First-principles data

| crystal | space group | system | method | remark | result | expt. |
|---|---|---|---|---|---|---|
| layered perovskite potassium tetrafluoronickelate(II) | - | K_i⁰, 28 atoms per supercell | PBEsol | - | greatest distance moved by any host atom 0.435 Å | - |
| CaMnSi | P4/nmm | (100) surface, 3.9 Å film | LDA | - | magnetization M 1.02 μB per atom | - |
| CaMg2I6 | - | v_Mg⁰ in a sheet, vs. pure elements, 27 atoms/cell | PBEsol | - | defect formation energy 4.61 eV | - |
| Ti3GaO6 | R3 | - | PBEsol | - | magnetization M 0.06 μB per atom | - |
| antimony telluride | No. 166 | two-dimensional crystal, 1L | PBE+D3 | - | cleavage energy Ecl 0.36 J m⁻² | - |
| α-quartz BeF2 | P3121 | (0001) surface, 5.2 Å film | PBEsol | - | calculated min. direct gap 7.239 eV | - |
| rutile-type zirconia(100) | - | d_slab = 7.4 Å | PBE | - | E_vac − E_CBM 3.92 eV | ZrO2 (phase not stated): electron affinity 2.5 eV |
| NaLiTi2O4 | C2/m | (010) surface, 7.3 Å film | PBEsol | - | density of electronic states g(E) within roughly 0.2 eV on either side of the Fermi level 0.302 states/eV per atom | - |
| LiPO2H2 | No. 12 | - | PBE+D3(BJ) | - | atomic volume 12.1 Å^3/atom | volume 12.86 Å³/atom (293 K, diffraction) |
| TiSnS2Te2 | P3m1 | neutral Te-on-S antisite (next to 3 Sn), 24-atom cell | PBEsol | doubtful | density of electronic states g(E) within roughly 0.4 eV on either side of the Fermi level 0.442 states/eV per atom | - |
| CaBi2Pb | P4/mmm | Ag substituting for Pb, 12.5% Ag | r²SCAN | - | density of electronic states g(E) within roughly 0.4 eV on either side of the Fermi level 0.453 states/eV per atom | - |
| W2MoSi4Ge2 | No. 5 | - | PBE | - | atomic volume 14.2 Å^3/atom | - |
| ScAl2N3 | P63mc | Si substituting for Sc, 1 in 6 | PBEsol | - | substitution energy 1.48 eV | - |
| Ga2Al3P3As2(010) | No. 8 | d_slab = 3.9 Å | PBEsol | - | ⟨dNN⟩ 2.319 Å; separation of the film's two opposite outermost atomic planes 2.642 Å; shortest interatomic distance 2.284 Å | - |
| NaBiO2(001) | No. 15 | d_slab = 4.8 Å | HSE06@PBE | - | calculated min. direct gap 3.635 eV | - |
| rutile GeO2 | P42/mnm | (110) surface, 12.5 Å film | r2SCAN+D3(BJ)-ATM | - | surface energy γ 1.32 J m⁻² | - |
| WMoSe3Te | No. 156 | vanadium substitutional on molybdenum, 1 of 4 replaced | optB88-vdW | - | calculated widest DOS gap near the Fermi level EF 0.594 eV; calculated energy gap between occupied and unoccupied states 0.000 eV | - |
| NiGaS2Br2 | Pmm2 | sheet, 1 layer | rVV10 | - | degree of spin polarisation around EF 27.10 % | - |
| PtAs(11-20) | No. 194 | d_slab = 7.8 Å | PBEsol | - | E_vac − EF 4.38 eV | - |
| rock-salt HfN | Fm-3m | (110) surface, 12.8 Å film | PBE | - | E_vac − EF 3.77 eV | HfN (Fm-3m): work function 3.7 eV |
| Si2CO2 | - | Ga_Si in a sheet, 1 of 8 replaced | PBE+D3(BJ) | doubtful | E_vac − EF 7.21 eV | - |
| NbWCN(11-20) | No. 156 | d_slab = 7.3 Å | LDA | - | density of electronic states g(E) within roughly 0.2 eV on either side of the Fermi level 0.571 states/eV per atom | - |
| Ti3CrCN3(010) | No. 8 | d_slab = 4.5 Å | r²SCAN | doubtful: it includes the strain energy of another functional's geometry | surface energy γ 3.24 J m⁻² | - |
| chalcopyrite AgGaS2 | I-42d | (110) surface, 7.9 Å film | LDA | - | surface energy γ 0.55 J m⁻² | - |